Simulation summary

In experiments on unstrained MgWO4 (P2/c), the refractive index is 2.2027 (at 633 nm, greatest principal value, prism coupler). Calculations on wolframite-type MgWO4 in P2/c (+3.38% shear strain between [100] and [010]) with r²SCAN+D3(BJ) yield a minimum optical phonon frequency ω_min at the Γ point (imaginary modes negative) of 101.4 1/cm, a relative permittivity εr (electronic contribution, averaged over directions) of 4.106 and a direction-averaged n(0) of 2.026.

Calculations on Ba₃Lu₂O₇ in No. 139 with GGA-PBEsol yield a N(E) within ~0.4 eV of EF of 0.856 states/eV per atom, a Voigt–Reuss–Hill shear modulus of 53.25 GPa, a VRH Young's modulus of 136.4 GPa, an elastic constant C11 of 197.2 GPa, an elastic constant C12 of 49.81 GPa and an elastic constant C13 of 62.24 GPa.

With r²SCAN, we obtain for NbMnIrNi in Pmmm a mass density of 11.98 g/cm3, an avg. NN distance rNN of 2.669 Å, a lattice constant a of 3.744 Å, a cell length b of 3.805 Å, a unit cell dimension c of 3.878 Å and a ⟨d⟩ from the Nb site to its 12 NNs of 2.694 Å.

With GGA-PBEsol, we obtain for Sc₂TaNbGe₂ in No. 115 (remark: without LO-TO splitting) a top zone-centre optical mode of 252 1/cm.